First-principles data

Cd2Si2As3P (C2, #5) | hybrid DFT (HSE06) | theoretical least direct gap 1.72 eV | theoretical band gap with spin-orbit coupling 1.69 eV
K3BrCl2 (P-3m1, #164) | optB86b-vdW | energy of formation -2.05 eV/atom
Zr3WN6 (Cmc21, #36) | r2SCAN+rVV10 | net moment 0.00 μB/atom
scheelite-type SmAsO4 | hybrid DFT (HSE06) (remark: 4f levels left out) | theoretical band gap 6.17 eV
La2ZnBi4 (P-4m2, #115) | r2SCAN+rVV10 | density 9.18 g/cm³ | energy above competing phases -11 meV/atom | cohesive energy 3.66 eV/atom | states at Fermi level 0.32 per eV per atom
HoAu3Al7 (R-3c), (11-20) surface | DFT (PBEsol) | surface energy 1.43 J/m2
TlAgS (Pnma) | r2SCAN+rVV10 | energy of formation -0.28 eV/atom; vs measured: formation enthalpy -72.91 kJ/mol (298 K, EMF)
Ca2PdGa7 (P-4m2, #115) | DFT (r2SCAN) | density 5.80 g/cm³ | energy above competing phases 18 meV/atom | cohesive energy 3.33 eV/atom | states at Fermi level 0.29 per eV per atom
BaIn2I6 (R3, #146), wavelength: 400, thickness: 2000, diameter: 80, bias: 5, gap: HSE06, bands: semilocal | HSE06, with r2SCAN's spin-orbit correction | theoretical band gap in the photodiode 2.96 eV
ScGe2 (Cmcm, #63) | DFT (LDA) | net moment 0.00 μB/atom
V3Au2 (I4/mmm, #139) | G0W0@r2SCAN | lifetime of electrons at 2 eV by G0W0 4.7 fs | inelastic mean free path of electrons at 2 eV by G0W0 0.7 nm | inelastic mean free path of electrons at 5 eV by G0W0 0.78 nm | lifetime of holes at 2 eV by G0W0 5.0 fs | inelastic mean free path of holes at 2 eV by G0W0 0.9 nm
Al2CO (Pna21, #33) | r2SCAN+rVV10 | net moment 0.00 μB/atom
ScTi4N5 (Immm, #71) | r2SCAN, harmonic | lowest optical phonon at Γ (negative if imaginary) by r2SCAN 164 cm⁻¹ | highest phonon at Γ without the LO shift by r2SCAN 619 cm⁻¹ | lowest phonon among the waves that double the cell (negative if imaginary) by r2SCAN 94 cm⁻¹ | most imaginary phonon (negative, or 0 if there is none) by r2SCAN 0 cm⁻¹ | top of the phonon spectrum by r2SCAN 668 cm⁻¹ | mean phonon frequency by r2SCAN 394 cm⁻¹
CaWN3 (C2/m, #12) | DFT (r2SCAN) | bulk modulus 125 GPa
Li2SiS3 (Cmc21, #36) | ensemble Monte Carlo (on r2SCAN's valleys corrected by HSE06) (remark: with couplings borrowed from higher states) | fall of the electrons' velocity between the field of its maximum and twice that field 8 % | maximum drift velocity of electrons 0.88 10⁷ cm/s | field at which electrons reach 90% of their maximum velocity 390 kV/cm | electron mobility along the field by Monte Carlo 58 cm²/(V s) | mean energy of electrons at 100 kV/cm 0.049 eV | mean velocity of electrons over their first 50 nm at 100 kV/cm 0.416 10⁷ cm/s
Th2PbC (P63/mmc, #194), spin-orbit: if heavy | Eliashberg theory (on r2SCAN's linear response, with PBEsol's spin-orbit correction) | coherence length without defects in r2SCAN, with any correction for spin-orbit coupling 79 nm | spread of the superconducting gap over the Fermi surface in r2SCAN, with any correction for spin-orbit coupling 70 % | product of λ and the phonons' mean square energy in r2SCAN, with any correction for spin-orbit coupling 199 meV²
Ca4Au3Sb (I4/mmm, #139) | r2SCAN+rVV10 | energy of formation -0.88 eV/atom
Li4SrPt (Pmma) | DFT (r2SCAN) | root-mean-square Fermi velocity 5.26 10⁵ m/s | plasma frequency along a 4.06 eV | plasma frequency along b 3.44 eV | plasma frequency along c 3.24 eV
Nb4NiGe (I422, #97) | DFT (r2SCAN) | volume 16.3 Å³/atom
MoO2 (Pnma, #62), temperature: 300 | Boltzmann equation in PET-MAD, on a structure that the potential relaxed and DFT didn't | mean lattice thermal conductivity at 300 K by the Boltzmann equation in a learned potential 11.12 W/(m K) | lattice thermal conductivity in its best direction at 300 K by the Boltzmann equation in a learned potential 12.94 W/(m K) | lattice thermal conductivity in its worst direction at 300 K by the Boltzmann equation in a learned potential 9.55 W/(m K) | ratio of the best direction's lattice thermal conductivity to the worst's at 300 K by the Boltzmann equation in a learned potential 1.36 | mean lattice thermal conductivity with one isotope of each element at 300 K by the Boltzmann equation in a learned potential 11.39 W/(m K) | mean width of the phonons, as a share of their frequency, at 300 K by the Boltzmann equation in a learned potential 1.16 %
Sc3Co2In4 (P-6, #174) | r2SCAN+rVV10 | energy of formation -0.41 eV/atom
Sb2TeSe2 (R-3m, #166) | r2SCAN+rVV10 | shear modulus 21 GPa | Young's modulus 53 GPa
Li3Sc5O8 (P-4m2, #115), spin-orbit: if heavy | DFT (r2SCAN) | logarithmic mean energy of the phonons that couple in r2SCAN, with any correction for spin-orbit coupling 37.1 meV | London penetration depth without defects in r2SCAN, with any correction for spin-orbit coupling 66 nm | coherence length without defects in r2SCAN, with any correction for spin-orbit coupling 1282 nm | product of λ and the phonons' mean square energy in r2SCAN, with any correction for spin-orbit coupling 664 meV² | thermodynamic critical field at 0 K 3 mT
Rb2CrO3 (P21/m) | r2SCAN+U | net moment 0.00 μB/atom
Hf3ZrO8 (P2) | DFT (r2SCAN) | energy of formation -3.76 eV/atom
K2NaCuF6 (Fm-3m) | r2SCAN+U | volume 13.7 Å³/atom
kesterite AgCuZnSnSe4, gap: HSE06, wavelength: 2000, height: 310 | r2SCAN with the gap of HSE06, with independent particles | highest principal refractive index at 2000 nm 3.05
beta-BeO | DFT (r2SCAN) | lattice thermal conductivity along a at 300 K by the Boltzmann equation in r2SCAN 160.73 W/(m K) | lattice thermal conductivity along b at 300 K by the Boltzmann equation in r2SCAN 160.73 W/(m K) | lattice thermal conductivity along c at 300 K by the Boltzmann equation in r2SCAN 296.71 W/(m K) | free path beyond which half of the heat is carried at 300 K by the Boltzmann equation in r2SCAN 106.6 nm | mean lattice thermal conductivity with one isotope of each element at 300 K by the Boltzmann equation in r2SCAN 207.74 W/(m K) | share of the heat-carrying phonons' scattering that is by four-phonon collisions at 300 K by the Boltzmann equation in r2SCAN 4.3 %; vs measured: BeO (P63mc): thermal conductivity 272 W/(m K) (300 K, 99.5% BeO); BeO (bromellite, P63mc): thermal conductivity 370 W/(m K) (in the basal plane)
NaBiS2 (R-3m, #166), (10-17) surface | r2SCAN+rVV10 | surface energy 0.50 J/m2
ZrGeO4 (I41/amd) | hybrid DFT (HSE06) | theoretical least direct gap 6.31 eV
MgSb2O4 (P42/mbc, #135) | DFT (r2SCAN) | electronic permittivity 4.20 | lowest optical vibration at Γ 57 cm⁻¹ | highest vibration at Γ, with the longitudinal shift 751 cm⁻¹ | mean frequency of the polar vibrations 171 cm⁻¹
Er6YS8 (Fm-3m) | r2SCAN+rVV10 (remark: 4f moments left out) | net moment 0.00 μB/atom